Calculated properties

According to r²SCAN+rVV10, GaAlSb2O8 (No. 3) ((001) in-plane biaxial strain of +1%, no out-of-plane cell relaxation) has a calculated energy gap of 2.5 eV.
According to DFT (PBEsol), ordered Al0.5Ga0.5N (No. 160) ((0001) in-plane biaxial strain of -0.8%) has a calculated energy gap of 2.6 eV.
According to hybrid DFT (HSE06), BeK2RbCsAs2 (No. 160) has a calculated energy gap of 1.3 eV.
According to hybrid DFT (HSE06), SnSi2CGe2 (No. 156) has a calculated energy gap of 0.0 eV.
At the DFT (r2SCAN) level, HfHgLaAs3 (No. 11) shows a calculated energy gap of 0.0 eV.
According to CAM-B3LYP+SOC, Ba2SiSe4 (P21/m) has a calculated energy gap of 6.0 eV.
According to DFT (r2SCAN), AlBiO3 (No. 8) has a calculated energy gap of 2.6 eV.
At the mBEEF level, In2Pd (No. 129) shows a calculated energy gap of 0.0 eV.
According to B3LYP, Al2InScN4 (No. 160) ((0001) in-plane biaxial strain of +1.5%) has a calculated energy gap of 3.2 eV.
At the DFT (r2SCAN) level, LaAgPt2In2 (Cccm) shows a calculated energy gap of 0.0 eV.
According to DFT (PBEsol), MgSiAsP (I212121) has a calculated energy gap of 1.1 eV.
According to r²SCAN+SOC, CsNa2Au3Br6 (C2/m) has a calculated energy gap of 3.0 eV.
At the hybrid DFT (HSE06) level, MgLi2Br4 (No. 65) (+0.75% shear deformation between [100] and [001]) shows a calculated energy gap of 5.8 eV.
According to SCAN+rVV10, Al3InP2As2 (No. 25) (lattice fixed to that of GaAl3P2As2) has a calculated energy gap of 1.5 eV.
At the DFT (PBEsol) level, Ga4NP2As (No. 25) (lattice fixed to that of Ga4NP2Sb) shows a calculated energy gap of 0.0 eV.
Measurements on CdHgC4N4S4 (I-4) find a band gap of 3.27 eV. At the SCAN0 level, CdHgC4N4S4 (No. 82) shows a calculated energy gap of 4.5 eV.
At the hybrid DFT (HSE06) level, TiZrHf2O8 (No. 35) ((001) in-plane biaxial strain of +2.4%) shows a calculated energy gap of 4.3 eV.
At the hybrid DFT (HSE06) level, ZnCdMg2Te4 (No. 115) shows a calculated energy gap of 2.4 eV.
According to CAM-B3LYP, Hg2SnTeSSe (No. 4) (under 1 GPa pressure) has a calculated energy gap of 3.0 eV.
At the mBEEF level, Ga3ZnSr2 (No. 8) shows a calculated energy gap of 0.0 eV.
According to DFT (PBEsol), BiK3 (No. 194) (lattice fixed to that of K3Sb) (remark: doubtful: the gap is so narrow that the bands may be crossed or inverted) has a calculated energy gap of 0.1 eV.
At the HISS+SOC level, ordered CdSe0.5Te0.5 (No. 156) shows a calculated energy gap of 1.0 eV.
At the DFT-LDA level, InRhHf4 (No. 123) ((001) in-plane biaxial strain of +2.4%) shows a calculated energy gap of 0.0 eV.
According to DD-PBE0, Ag2CaSiSTe3 (No. 8) has a calculated energy gap of 1.9 eV.